| compound | symmetry | system | theory | remark | result | experiment |
|---|---|---|---|---|---|---|
| Al2Co3Si3O12 | Ia-3d | - | optB86b-vdW | - | lattice constant a 11.478 Å | a = 11.459 Å (diffraction) |
| Pb2RbBr5 | I4/mcm | - | PBEsol | - | formation energy -1.1 eV per atom | - |
| rhombohedral AlPrO3 | - | - | rev-vdW-DF2 | - | bulk modulus 195 GPa | - |
| GaMnNi2 | Fm-3m | - | vdW-DF-cx | - | spin moment of Ni 0.37 μB; spin moment of Mn 3.25 μB | ordered moment = 0.24 μB (L2_1, for Ni, extrapolated to 0 K, polarised neutron scattering), ordered moment = 2.74 μB (L2_1, for Mn, extrapolated to 0 K, polarised neutron scattering) |
| Lu7CsS11 | Cmce | geometry optimized at the r²SCAN+rVV10 level | r²SCAN0 | - | calculated band gap 3.7 eV | - |
| chalcopyrite ZnSiP2 | I-42d | - | rev-vdW-DF2 | - | isotropic shear modulus 54.2 GPa; isotropic Young's modulus 135 GPa; isotropic Poisson's ratio 0.242; elastic constant C11 137 GPa; elastic constant C12 59.3 GPa; elastic constant C13 63.8 GPa | - |
| 413 MAX phase Ti4AlN3 | - | - | vdW-DF2 | - | bulk modulus 177 GPa | bulk modulus = 185 GPa (sound velocities) |
| MoSi2-type Al2Os | - | - | HSE06+D3 | - | calculated least direct gap 2.17 eV | - |
| scheelite-type MoSrO4 | - | - | PBE | the highest polar mode's | TO phonon at Γ 786 cm⁻¹ | - |
| beta-AlK3F6 | - | - | HSE06 | - | volume 16 Å³ per atom | - |
| Al2Fe3Si4 | Cmcm | - | HSE06+D3 | - | calculated band gap 0.0 eV | - |
| MoNa3O4Cl | P4/nmm | - | vdW-DF-cx | - | formation energy -2.1 eV per atom | - |
| Pd3Lu | Pm-3m | - | r²SCAN+rVV10 | - | lattice constant a 4.029 Å | a = 4.029 Å (diffraction) |
| Zn2MoO4(TeO3) | P21 | on the r2SCAN structure | HISS | - | calculated least direct gap 5.39 eV | - |
| NaI | Fm-3m | - | LAK | - | bulk modulus 19 GPa | bulk modulus = 15 GPa (shock wave) |
| BiRbGeS4 | P21/c | - | optB86b-vdW | - | calculated least direct gap 1.81 eV | - |
| NiTa2O6 | P42/mnm | - | LAK | - | net magnetic moment 0.2 μB per atom | - |
| HoPt2 | Fd-3m | - | SCAN | - | formation energy -1.3 eV per atom | - |
| AuSe | C2/m | - | optB88-vdW | - | calculated band gap 0.0 eV | band gap = 0.7 eV (β, bulk) |
| In2HgTe4 | I-42m | - | PET-OMat, Reuss's bound at 300 K, on a structure that the potential relaxed and DFT didn't | - | bulk modulus 20 GPa | bulk modulus = 29.9 GPa (defect stannite, single crystal, ultrasonic pulse superposition) |
| perovskite ScNdO3 | - | - | r²SCAN+rVV10 | - | static dielectric constant 23 | static permittivity = 27 (polycrystal, 298 K) |
| CdYb2S4 thiospinel | - | - | PBE | - | lattice constant a 11.201 Å | a = 11.04 Å (spinel) |
| Hg2SO4 | P2/c | - | AM05 | - | lattice constant a 6.221 Å; lattice constant b 4.662 Å; lattice constant c 8.590 Å; cell angle β 92.61 degrees | a = 6.28, b = 4.427, c = 8.367 Å (X-ray diffraction, on the paper's own axes) |
| Mo | Im-3m | - | HSEsol | - | elastic constant C33 564 GPa; elastic constant C44 122 GPa; elastic constant C66 122 GPa | C44 = 109 GPa (bcc, single crystal, 300 K) |